Stillinger-Weber (force field) gives HgCdTe2 (#115) an atomic volume of 34 Å3/atom. PET-OMat-S (machine-learned potential) predicts that Li4SeS (#123) has an atomic volume of 17 Å3/atom. DFT-r2SCAN predicts that TaTi2C3 (P-3m1) has an atomic volume of 10 Å3/atom. When unstrained SrC2 (I4/mmm) is measured, the volume is 19.09 Å³/atom (diffraction). DFT-PBE gives tetragonal SrC2 (#139) (uniaxially strained by +1% along [110]) an atomic volume of 19 Å3/atom. optB88-vdW gives Na2Zn (I4/mcm) an atomic volume of 25 Å3/atom. DFT-PBEsol gives Hf2CP (#166) an atomic volume of 15 Å3/atom. DFT-PBE gives Mo2Ti (#164) an atomic volume of 16 Å3/atom. DFT-PBEsol predicts that AlGaN2 (#156) has an atomic volume of 11 Å3/atom. In the lab, K3Sb (Fm-3m) shows a volume of 38.29 Å³/atom (diffraction). SCAN predicts that cubic K3Sb (Fm-3m) has an atomic volume of 37 Å3/atom. Measurements on unstrained NaNCO (R3m) find a volume of 13.93 Å³/atom (diffraction). MACE-MPA-0 (machine-learned potential) predicts that NaNCO (#160) ((0001) plane strained biaxially by -1.2%) has an atomic volume of 15 Å3/atom. When GeTe (Fm-3m) is measured, the volume is 27.16 Å³/atom (diffraction). DFT-PBE gives rhombohedral GeTe an atomic volume of 28 Å3/atom. Experiment gives SrF2 (Fm-3m) a volume of 15.54 Å³/atom (diffraction). DFT-PBE gives cubic SrF2 (Fm-3m) an atomic volume of 17 Å3/atom. In the lab, unstrained ZnLiP (F-43m) shows a volume of 16.08 Å³/atom (diffraction). r2SCAN+rVV10 gives half-Heusler ZnLiP (uniaxially strained by -2.25% along [111]) an atomic volume of 15 Å3/atom. DFT (LDA) predicts that zinc-blende SiGe ((001) plane strained biaxially by -2.4%) has an atomic volume of 20 Å3/atom. Experimentally, Li2S (Fm-3m) has a volume of 15.62 Å³/atom (diffraction). DFT-PBEsol gives antifluorite Li2S an atomic volume of 15 Å3/atom. Measurements on NiSi2 (Fm-3m) at ambient pressure find a volume of 13.17 Å³/atom (diffraction). DFT-PBE gives NiSi2 (Fm-3m) (at 4 GPa) an atomic volume of 13 Å3/atom. In the lab, Al2Pt (Fm-3m) shows a volume of 17.20 Å³/atom (diffraction). rSCAN gives fluorite-type Al2Pt (#225) an atomic volume of 17 Å3/atom. DFT (LDA) gives TiZrC2 (#123) an atomic volume of 11 Å3/atom. As measured, YPt3 (Pm-3m) has a volume of 16.84 Å³/atom (diffraction). DFT-r2SCAN predicts that L12 YPt3 has an atomic volume of 17 Å3/atom. DFT-PBEsol predicts that NbMo (Cmme) has an atomic volume of 16 Å3/atom. PET-OMAD-S (machine-learned potential) gives AlB3N4 (Cm) an atomic volume of 7 Å3/atom. Measurements on unstrained InPt3 (Pm-3m) find a volume of 15.86 Å³/atom (diffraction). MACE-MPA-0 (machine-learned potential) gives L12 InPt3 (#221) ((001) plane strained biaxially by -1.5%) an atomic volume of 17 Å3/atom. MACE-MPA-0+D3(BJ) (machine-learned potential) predicts that B2PSb (#160) ((0001) plane strained biaxially by +3%) has an atomic volume of 15 Å3/atom. In experiments on Ta2C (P-3m1) at ambient pressure, the volume is 13.77 Å³/atom (293 K, diffraction). DFT-PBEsol predicts that anti-CdI2-type Ta2C (under an applied pressure of 9 GPa) has an atomic volume of 13 Å3/atom.